PBEsol predicts that monoclinic ordered InTe₀.₂₅S₀.₇₅ [Pm, No. 6] has a G_H of 19.43 GPa, a Hill-averaged Young's modulus of 48.43 GPa and a Poisson's ratio (Hill) of 0.246.

PET-OMat-S (machine-learned potential) predicts that ZrAu2Al2 [P4/nmm] has a G_H of 27.22 GPa, a Hill-averaged Young's modulus of 75.94 GPa, a c11 of 135.3 GPa, a c12 of 108.2 GPa, a c13 of 112.6 GPa and a c33 of 150.3 GPa.

PET-MAD-S 1.6 (machine-learned potential) gives monoclinic Zr₆N₅ [C2/m, No. 12] a G_H of 129.7 GPa, a Hill-averaged Young's modulus of 321.4 GPa, a Poisson's ratio (Hill) of 0.239, a polycrystalline longitudinal sound velocity of 7.335 km/s, a transverse acoustic velocity v_T in polycrystalline form of 4.297 km/s and an elastic-constant Debye temperature T_D of 599.2 K.

PBEsol predicts that trigonal RbLiGeF₆ [P312, No. 149] has a G_H of 13.41 GPa, a Hill-averaged Young's modulus of 34.68 GPa, a c11 of 49.10 GPa, a c12 of 20.03 GPa and a c13 of 17.15 GPa.

PET-OMat-S (machine-learned potential) gives orthorhombic Fe₂Ni [Pnma, No. 62] a G_H of 42.01 GPa, a Hill-averaged Young's modulus of 115.0 GPa, a Poisson's ratio (Hill) of 0.369, a polycrystalline longitudinal sound velocity of 4.954 km/s, a transverse acoustic velocity v_T in polycrystalline form of 2.257 km/s and an elastic-constant Debye temperature T_D of 336.2 K. In experiments on Fe2Ni (alloy, Fm-3m), the Debye temperature is 372.7 K (from elastic constants, from ultrasonic elastic constants at 298 K).

PET-OMat-S (machine-learned potential) gives La2Sc2HfZrPt4 [C222] a G_H of 23.30 GPa, a Hill-averaged Young's modulus of 64.94 GPa, a highest zone-center phonon frequency of the computed cell of 261.3 1/cm, an enthalpy of mixing ΔH_mix from the I4̄m2 end members LaScHfPt₂ and LaScZrPt₂ of -0.352 meV per atom, a Poisson's ratio (Hill) of 0.394 and a polycrystalline longitudinal sound velocity of 3.634 km/s.

PET-OMat-S (machine-learned potential) gives tetragonal CsRbH₂Br₄ [I422, No. 97] a G_H of 4.72 GPa, a Hill-averaged Young's modulus of 12.13 GPa, a c11 of 15.59 GPa, a c12 of 9.50 GPa, a c13 of 5.21 GPa and a c33 of 14.70 GPa.

PET-OMAD-S (machine-learned potential) gives Ba3Sr3Sn2PbGe3 [C2] a G_H of 16.64 GPa, a Hill-averaged Young's modulus of 42.11 GPa, a highest zone-center phonon frequency of the computed cell of 167.3 1/cm, an enthalpy of mixing ΔH_mix from the Amm2 end members BaSrSnGe and BaSrPbGe of 0.064 meV per atom, a Poisson's ratio (Hill) of 0.266 and a polycrystalline longitudinal sound velocity of 3.068 km/s.

WC gives tetragonal Li₂TlCl₃ [P4̄m2, No. 115] a G_H of 9.12 GPa, a Hill-averaged Young's modulus of 24.50 GPa, a c11 of 42.81 GPa, a c12 of 14.23 GPa, a c13 of 20.68 GPa and a c33 of 37.33 GPa.

PET-MAD-S 1.6 (machine-learned potential) gives orthorhombic Sr₂HfS₄ [Pbam, No. 55] a G_H of 30.42 GPa, a Hill-averaged Young's modulus of 77.80 GPa, a Poisson's ratio (Hill) of 0.279, a polycrystalline longitudinal sound velocity of 4.660 km/s, a transverse acoustic velocity v_T in polycrystalline form of 2.581 km/s and an elastic-constant Debye temperature T_D of 292.6 K.

SevenNet-l3i5 (machine-learned potential) predicts that BaCu2Ge [C2/m] has a G_H of 19.74 GPa, a Hill-averaged Young's modulus of 52.81 GPa, a c11 of 116.6 GPa, a c12 of 44.11 GPa, a c13 of 32.21 GPa and a c33 of 63.41 GPa.

MACE-MPA-0 (machine-learned potential) gives monoclinic Co₃AgCu₂ [Pm, No. 6] a G_H of 54.42 GPa, a Hill-averaged Young's modulus of 143.4 GPa, a Poisson's ratio (Hill) of 0.317, a polycrystalline longitudinal sound velocity of 4.728 km/s, a transverse acoustic velocity v_T in polycrystalline form of 2.446 km/s and an elastic-constant Debye temperature T_D of 351.0 K.

PET-OMAD-S (machine-learned potential) gives tetragonal ordered Ta₀.₂₅Nb₀.₇₅Ru [P4/mmm, No. 123] a G_H of 65.61 GPa, a Hill-averaged Young's modulus of 179.8 GPa, a c11 of 350.0 GPa, a c12 of 151.3 GPa, a c13 of 191.6 GPa and a c33 of 311.8 GPa.

MACE-MPA-0 (machine-learned potential) predicts that MgYRh4Sb2 [R-3m] has a G_H of 36.63 GPa, a Hill-averaged Young's modulus of 99.94 GPa, a c11 of 223.8 GPa, a c12 of 119.8 GPa, a c13 of 84.68 GPa and a c33 of 133.8 GPa.

PBEsol predicts that monoclinic In₃Bi₃TeSe₅ [Cm, No. 8] has a G_H of 12.59 GPa, a Hill-averaged Young's modulus of 33.65 GPa, a highest zone-center phonon frequency of the computed cell of 136.9 1/cm, an enthalpy of mixing ΔH_mix from the R3m end members InBiTe₂ and InBiSe₂ of 7.329 meV per atom, a Poisson's ratio (Hill) of 0.337 and a polycrystalline longitudinal sound velocity of 2.682 km/s.

MACE-MPA-0 (machine-learned potential) gives hexagonal Ti₃Ir₂NiGa₃ [P6̄2m, No. 189] a G_H of 64.68 GPa, a Hill-averaged Young's modulus of 169.1 GPa, a c11 of 240.9 GPa, a c12 of 115.5 GPa, a c13 of 107.2 GPa and a c33 of 186.3 GPa.